Lattice constant a, by material and method

HgIn2S4 (Fd-3m)
- calculated, PBE0: 10.92 Å
- calculated, PBE+D3: 10.92 Å
- calculated, LDA: 10.77 Å
- calculated, rev-vdW-DF2: 10.98 Å
- calculated, HSE06: 10.92 Å
- calculated, PBEsol: 10.87 Å
- calculated, HSE06+D3: 10.79 Å
- calculated, r²SCAN: 10.94 Å
- expt.: 10.812 Å (spinel)

Cd3Zr (P4/mmm)
- calculated, r²SCAN: 3.184 Å
- expt.: 4.42 Å (CuAu type (L1_0))
- expt.: 4.415 Å (diffraction)

Heusler LiAg2In (Fm-3m)
- calculated, PBE: 6.636 Å
- calculated, r²SCAN: 6.571 Å
- calculated, PBEsol: 6.506 Å
- expt.: 6.57 Å (diffraction)

K2PdBr4 (P4/mmm)
- calculated, r²SCAN: 7.445 Å
- calculated, PBE: 7.54 Å
- calculated, PBEsol: 7.342 Å
- expt.: 7.409 Å (X-ray diffraction)
- expt.: 7.403 Å